crystal, symmetry, case, theory, remark, result, observed
Bi₄GaIn₃, P-43m, "tin-for-gallium substitution, on 1 of 4 sublattice sites", r2SCAN+SOC, -, electronic density of states near the Fermi level (within about 0.4 eV) 0.366 states/eV per atom, -
Mo₂NbSe₆, Cm, "ultrathin sheet, 1-layer-thick film", r2SCAN+D3(BJ), -, calculated bandgap energy 0.00 eV, -
Hg₄CdSe₂Te₃, I-4m2, -, HSE06 hybrid DFT, doubtful: it includes the strain energy of another functional's geometry, enthalpy of formation -0.34 eV/atom, -
magnesium orthosilicate, Cmc2₁, "selenium-for-magnesium substitution (6-fold site), on 1 of 20 sublattice sites", AM05, doubtful: it includes the strain energy of another functional's geometry, substitutional energy 7.70 eV, -
red lead, P4₂/mbc, "silver-for-lead substitution (3-fold site), on 1 of 12 sublattice sites", DFT (PBEsol), -, total spin magnetic moment of the cell 1 Bohr magnetons; maximum local spin moment 0.380 Bohr magnetons, -
VNb₃Ta₂N₆, P-6m2, "tin-for-niobium substitution (site 2 of 2), on 1 of 12 sublattice sites", r2SCAN+SOC, -, substitutional energy 5.75 eV, -
ZnBaGe, P6₃/mmc, "(11-20)-oriented surface, 8.8-Å-thick slab", HSE06 hybrid DFT, doubtful: this k-mesh is coarse for a metal, ionization energy 3.13 eV, -
niobium pentoxide, P-1, "ruthenium-for-niobium substitution, on 1 of 8 sublattice sites", DFT-LDA, doubtful: it includes the strain energy of another functional's geometry, substitutional energy 7.39 eV, -
AgCuGe₂P₂S₂, Pm, -, PET-MAD-S 1.6 (machine-learned potential), -, average volume per atom 20.2 Å³ per atom, -
Ag₃Ba₂Se₂S₂, I4/mmm, "(100)-oriented surface, 7.1-Å-thick slab", BEEF-vdW, doubtful: it includes the strain energy of another functional's geometry, surface energy per unit area 0.43 J m⁻², -
Sn₂Al₂La₃, Immm, "(100)-oriented surface, 4.4-Å-thick slab", HSEsol, -, electronic density of states near the Fermi level (within about 0.2 eV) 0.957 states/eV per atom, -
Zn₅PtY₆, Cmmm, -, HSE12s, -, electronic density of states near the Fermi level (within about 0.4 eV) 0.555 states/eV per atom, -
hexagonal InGaO3, P63/mmc, -, PBEsol+U, -, calculated largest E_g near the Fermi energy 1.480 eV; calculated highest occupied to lowest unoccupied eigenvalue gap 1.480 eV, "InGaO3 (β-Ga2O3 type, C2/m): band gap 3.3 eV (approximate)"
Cd₅Se₃Te₂, I-4m2, "(100)-oriented surface, 8.8-Å-thick slab", HISS, -, calculated bandgap energy 2.32 eV, "CdSe0.6Te0.4 (hexagonal, P63mc): band gap 1.55 eV (film, optical absorption)"
FeSi₄As₂P₂, P1, -, PBEsol+DMFT, -, maximum PM-phase persistent d-shell moment 0.000 Bohr magnetons; maximum instantaneous local moment of a d shell 1.529 Bohr magnetons, -
PtZrGe, Pnma, "(001)-oriented surface, 3.8-Å-thick slab", DFT (PBEsol), -, calculated bandgap energy 0.00 eV, -
GaZr₂N, R-3m, -, WC, -, average volume per atom 15.9 Å³ per atom, -
Co₄Rh, R-3m, "(10-11)-oriented surface, 8.8-Å-thick slab", r2SCAN meta-GGA, -, electronic density of states near the Fermi level (within about 0.2 eV) 0.895 states/eV per atom; electron spin polarization in an energy window around E_F -58.60 %; maximum local spin moment 2.171 Bohr magnetons, -
KNaLaNbO5, P4/nmm, "(100) surface, 5.8 Å film", MS0, -, calculated minimum direct energy gap 3.355 eV, -
CuAuRh₂Mg₄, R-3m, "neutral missing magnesium atom (8-fold site), calculated in a cell of 32 atoms", r2SCAN meta-GGA, -, average outward breathing displacement of the defect's nearest neighbours -0.079 Å; greatest distance moved by any host atom 0.124 Å, -
Ga4AsSb3, P-4m2, "neutral Sb vacancy (site 1 of 2), 32-atom cell, from the pure elements", r2SCAN meta-GGA, -, energy of formation 3.22 eV, -
beta-indium monoselenide, -, "tungsten-for-selenium substitution, on 1 of 16 sublattice sites", HSE06 hybrid DFT, -, calculated highest occupied to lowest unoccupied eigenvalue gap 0.000 eV; total spin magnetic moment of the cell 2 Bohr magnetons; maximum local spin moment 1.512 Bohr magnetons, -
Nb6Ni7, R-3m, "(10-11) surface, 4.1 Å film", SevenNet-0 (machine-learned potential), -, surface energy per unit area 2.21 J m⁻², -
Hf3ZrN, Pm-3m, "neutral Zr-on-Hf antisite, 35-atom cell, from the pure elements", r2SCAN+SOC, doubtful: it includes the strain energy of another functional's geometry, energy of formation -0.05 eV, -
Zn₃CdS₃Se, Pmm2, -, r2SCAN meta-GGA, -, unit cell dimension a 3.930 Å; b lattice parameter 3.931 Å; unit-cell parameter c 11.24 Å, -
FeLa₂LiO₆, R-3, -, HSE06 hybrid DFT, not the ground state, calculated largest E_g near the Fermi energy 2.454 eV; calculated highest occupied to lowest unoccupied eigenvalue gap 2.454 eV; maximum local spin moment 2.784 Bohr magnetons, -
Mn₄ZrCaSi₄, P4/mmm, "tantalum-for-zirconium substitution, on 1 of 4 sublattice sites", r2SCAN+rVV10, -, substitutional energy 1.76 eV, -
HfPtPb, -, "(110) film, about 11 Å thick", SOGGA, -, work function Φ 4.23 eV, -
Zn₈TiMg₃, P3m1, -, r2SCAN+SOC, -, electronic density of states near the Fermi level (within about 0.4 eV) 0.466 states/eV per atom, -
MoW₆Ta, Cmmm, "lead-for-molybdenum substitution, on 1 of 4 sublattice sites", BEEF-vdW, doubtful: it includes the strain energy of another functional's geometry, substitutional energy 3.75 eV, -
bismuth vanadate, Pnna, "neutral oxygen interstitial, calculated in a cell of 48 atoms", BEEF-vdW, -, calculated largest E_g near the Fermi energy 1.574 eV; calculated highest occupied to lowest unoccupied eigenvalue gap 1.574 eV, -
AuTaHf₂, P4/mmm, "(110)-oriented surface, 9.5-Å-thick slab", DFT (PBEsol), -, surface energy per unit area 2.02 J m⁻², -